{"formula": "wurtzite InAs", "sg": "P63mc", "case": "(10-10) surface, 11.2 Å film", "xc": "GGA-PBEsol", "ionization energy [eV]": 4.88, "experiment": "InAs (F-43m): ionisation energy 5.42 eV"}
{"formula": "Ti3Co3Si2Ge", "sg": "P-6", "xc": "SCAN", "calculated band gap [eV]": 0.00}
{"formula": "HfZr2Se6", "sg": "P-31m", "case": "atomically thin sheet, 2 layers thick", "xc": "LDA", "ionization energy [eV]": 5.77}
{"formula": "HfTi3O8", "sg": "P-4m2", "case": "neutral Hf antisite on the Ti site (site 2 of 2), 48-atom cell, chemical potentials of the pure elements", "xc": "GGA-PBE", "remark": "doubtful", "formation energy [eV]": -1.30}
{"formula": "InGaS2", "case": "atomically thin sheet", "xc": "HSEsol", "electron affinity [eV]": 3.99}
{"formula": "ZrTa2C3", "sg": "Immm", "case": "(001) slab, 14.5 Å thin film", "xc": "GGA-PBE", "surface energy [J/m2]": 3.62}
{"formula": "Ta2Mo2CN3", "sg": "P3m1", "case": "neutral Mo vacancy (site 2 of 2), 32-atom cell", "xc": "SCAN", "density of states within about 0.4 eV of the Fermi level [states/eV per atom]": 0.360}
{"formula": "Ga2AlP2As", "sg": "Imm2", "case": "(010) slab, 3.9 Å thin film", "xc": "GGA-PBEsol", "surface energy [J/m2]": 0.69}
{"formula": "SnSi5", "sg": "P3m1", "case": "(11-20) slab, H-terminated 6.0 Å slab", "xc": "HSE06@PBE", "electron affinity [eV]": 3.13}
{"formula": "AuInSn", "sg": "Amm2", "xc": "optB88-vdW", "remark": "doubtful: it includes the strain energy of another functional's geometry", "formation energy [eV/atom]": -0.10}
{"formula": "zinc-blende aluminium phosphide", "xc": "GFN1-xTB (tight binding)", "highest zone-centre vibration of the computed cell [cm⁻¹]": 368.5}
{"formula": "Sr2ZrNbO6", "sg": "P4/m", "xc": "GGA-PBEsol", "lattice constant a [Å]": 5.678, "lattice constant c [Å]": 4.111, "density [g/cm³]": 5.706, "mean distance to the nearest neighbour [Å]": 2.143, "mean distance from Sr to its 8 nearest neighbours [Å]": 2.725}
{"formula": "bridgmanite (magnesium metasilicate)", "case": "neutral Mg-site vacancy, 40-atom cell, chemical potentials of the pure elements", "xc": "LDA", "formation energy [eV]": 8.81}
{"formula": "Al3InO6", "sg": "R3", "xc": "GGA-PBE", "volume [Å³/atom]": 9.7}
{"formula": "FeCo2Pt3", "sg": "C2/m", "case": "(010) surface, 3.8 Å film", "xc": "PET-OMat-S (machine-learned potential)", "surface energy [J/m2]": 2.12}
{"formula": "B1 lead sulphide", "xc": "MACE-MPA-0 (machine-learned potential)", "volume [Å³/atom]": 27.3, "experiment": "volume 25.98 Å³/atom (200 K, diffraction)"}
{"formula": "monoclinic NaOH", "sg": "P21/m", "case": "(010) surface, 5.1 Å film", "xc": "HSE06@PBE", "electron affinity [eV]": 1.55}
{"formula": "YIn2Ga3N6", "sg": "P31m", "xc": "PET-OMAD-S (machine-learned potential)", "bulk modulus [GPa]": 141}
{"formula": "CsCl-type SiCo", "sg": "Pm-3m", "xc": "GGA-PBE", "remark": "doubtful", "density of states within about 0.4 eV of the Fermi level [states/eV per atom]": 0.631, "spin polarisation near the Fermi level [%]": -39.04}
{"formula": "alpha-zirconium", "sg": "P63/mmc", "case": "(11-20) slab, 8.0 Å thin film", "xc": "LDA", "remark": "doubtful: it includes the strain energy of another functional's geometry", "surface energy [J/m2]": 1.91, "experiment": "Zr (α (hcp), P63/mmc): mean surface energy 1.9 J/m²"}
{"formula": "MoMn", "sg": "Cmmm", "case": "(010) slab, 6.4 Å thin film", "xc": "GGA-PBE", "remark": "doubtful", "net magnetic moment [μB/atom]": 0.63}
{"formula": "tantalum disilicide", "case": "slab cut parallel to the (0001) plane, slab thickness of about 11 Å", "xc": "GGA-PBE", "work function [eV]": 4.19}
{"formula": "Li6Cl5Br", "sg": "P2/m", "case": "Te substituting for Cl (site 2 of 3), 1/10 substitution", "xc": "GGA-PBEsol", "remark": "doubtful: the moment doesn't fit the electron count, so bands are partly filled on this k-mesh", "calculated widest gap near the Fermi level [eV]": 3.668, "calculated gap between filled and empty levels [eV]": 0.000}
{"formula": "SnPtSSe3", "sg": "P3m1", "case": "neutral Pt-site vacancy, 24-atom cell, chemical potentials of the pure elements", "xc": "r²SCAN", "remark": "doubtful: it includes the strain energy of another functional's geometry", "formation energy [eV]": 3.66}